Calculated properties

Q: What does RPA@r2SCAN give for Hf$_2$ZrSe$_6$ in R-3?
A: The formation energy is -1.48 eV per atom.

Q: What does GGA-PBEsol give for ordered BaMg$_{1.5}$Zn$_{0.5}$ in R-3m?
A: The volume is 30.2 Å³ per atom.

Q: What does HSE give for CsMg$_4$As$_3$ in P4/mmm?
A: The calculated band gap is 1.81 eV.

Q: What does r²SCAN give for Ca$_3$Ga$_3$Ge$_2$SbO$_{14}$ in P321?
A: The formation energy is -2.36 eV per atom.

Task: estimate the LAK result for SrCo$_2$Ge$_2$ in I4/mmm (using the SrRu$_2$Ge$_2$ cell parameters) (remark: doubtful: the cell isn't fully relaxed).
Answer: density of states within about 0.2 eV of the Fermi level 0.650 states/eV per atom, spin polarisation near the Fermi level -38.73 % and largest spin moment on one atom 1.829 μB

Q: What does optB88-vdW give for MgCaSe2 in R3m?
A: The mean electron effective mass is 0.23 electron masses.

Q: What does r²SCAN give for Ba2AuP in Fm-3m?
A: The hole mass (harmonic mean over directions) is 0.266 m_e.

Task: estimate the GGA-PBEsol result for CdSbO$_2$I in P2$_1$/m.
Answer: transverse speed of sound in a polycrystal 1.581 km/s and elastic Debye temperature 194.3 K

Q: What does optB88-vdW give for OsHBr$_6$ in C2/m (under an applied pressure of 2 GPa)?
A: The calculated band gap is 0.00 eV.

Task: estimate the PET-OMAD-S (machine-learned potential) result for PtTe$_3$ in P4/mmm.
Answer: volume 25.1 Å³ per atom

Task: estimate the GFN1-xTB (tight binding) result for diamond-cubic Ge.
Answer: volume 24.4 Å³ per atom
In experiments on it, the volume is 22.63 Å³/atom (diffraction).

Q: What does HISS give for TlCu3S2 in C2/m?
A: The calculated band gap is 1.46 eV.

Q: What does PBEsol+DMFT give for CrGa in P2$_1$3 (remark: not the ground state)?
A: The largest lasting moment of a d shell in the paramagnet is 1.765 μB, the largest instantaneous moment of a d shell is 2.683 μB and the mass enhancement of the quasiparticles is 3.401.

Q: What does GGA-PBEsol give for SrLiAs in P-6m2?
A: The hole mass (harmonic mean over directions) is 0.505 m_e, the shear modulus (Hill average) is 28.96 GPa, the Young's modulus (Hill average) is 70.28 GPa, the elastic constant C11 is 95.17 GPa and the elastic constant C12 is 23.75 GPa.

Q: What does HISS+SOC give for CdHg$_3$ZnS$_5$ in R3m?
A: The calculated band gap is 1.29 eV.

Q: What does GGA-PBEsol give for Zr2InS4 in P2/m?
A: The resistivity at 300 K is 85.3 μΩ cm.

Task: estimate the DFT-LDA result for HfPt$_2$Au in I4/mmm.
Answer: density of states within about 0.2 eV of the Fermi level 0.289 states/eV per atom and mean Fermi velocity 6.847 10⁵ m/s

Task: estimate the r²SCAN result for BaCdAsH in P4/nmm (remark: without LO-TO splitting).
Answer: highest zone-center phonon frequency 801 cm⁻¹

Q: What does PET-OMat-S (machine-learned potential) give for ordered MnS$_{0.4}$Te$_{0.6}$ in R3m (remark: not the ground state)?
A: The lowest optical phonon at the zone centre (negative if imaginary) is 18.79 cm⁻¹.

Q: What does HSE give for ordered Mg$_{0.25}$Cd$_{0.75}$Te in Pmm2 (sheared by +2.4% between the [001] and [010] axes)?
A: The calculated band gap is 1.85 eV.

Q: What does MACE-MPA-0 (machine-learned potential) give for TiNbWAg in Pmmm?
A: The volume is 16.7 Å³ per atom.

Q: What does PET-OMAD-S (machine-learned potential) give for AlB$_2$N$_3$ in Imm2 (under an applied pressure of 6 GPa)?
A: The volume is 7.1 Å³ per atom.

Task: estimate the HSE result for SnSiC$_3$ in R-3m.
Answer: density of states within about 0.2 eV of the Fermi level 0.087 states/eV per atom

Q: What does GGA-PBEsol give for Rb$_2$HfFBr$_5$ in I4mm (remark: without LO-TO splitting)?
A: The highest zone-center phonon frequency is 561 cm⁻¹.